Task: estimate the PET-OMAD-S (machine-learned potential) result for cubic Rb (Im3̄m, #229).
Answer: atomic volume 84.5 Å3/atom
Experimentally, it has a volume of 88.37 Å³/atom (77 K, diffraction).

Q: What does PBE give for hexagonal MoSi₂?
A: The atomic volume is 13.6 Å3/atom.
When MoSi2 (I4/mmm) is measured, the volume is 13.42 Å³/atom (diffraction).

Task: estimate the PBEsol result for MnFe3 (P-6m2).
Answer: atomic volume 9.9 Å3/atom

Q: What does PET-OMat-S (machine-learned potential) give for rhombohedral V₂CO (R3̄m, #166) (P = 3 GPa)?
A: The atomic volume is 9.8 Å3/atom.

Q: What does PW91 give for BaSnHf2O6 (P4/mmm)?
A: The atomic volume is 14.5 Å3/atom.

Task: estimate the r²SCAN+D4 result for cubic K (Fm3̄m, #225).
Answer: atomic volume 75.5 Å3/atom
In the lab, K (Im-3m) shows a volume of 72.23 Å³/atom (78 K, diffraction).

Task: estimate the PBEsol+D3(BJ) result for beta-InSe (P63/mmc).
Answer: atomic volume 27.6 Å3/atom

Q: What does MACE-MPA-0 (machine-learned potential) give for tetragonal TiCaO₂Te (P4/mmm, #123)?
A: The atomic volume is 18.3 Å3/atom.